First-principles data

Crystal & Symmetry & Case & Functional & Result & lab value \\
\hline
Co3Ni2Cu2 & R3m & 3 GPa & EAM (force field) & volume 11 Å³/atom & - \\
GdCoGe3 & I4mm & constrained to the LaCoGe3 lattice & DFT-PBEsol & net magnetic moment 1.4 μB/atom & - \\
lonsdaleite silicon & - & ε_biax = -1.2% in the (11-20) plane & PET-OMat-S (machine-learned potential) & volume 20 Å³/atom & unstrained Si (Fd-3m): volume = 20.02 Å³/atom (300 K, diffraction) \\
gallium(II) sulfide & I4/mmm & - & DFT (LDA) & volume 17 Å³/atom & GaS (P63/mmc): volume = 21.57 Å³/atom (diffraction) \\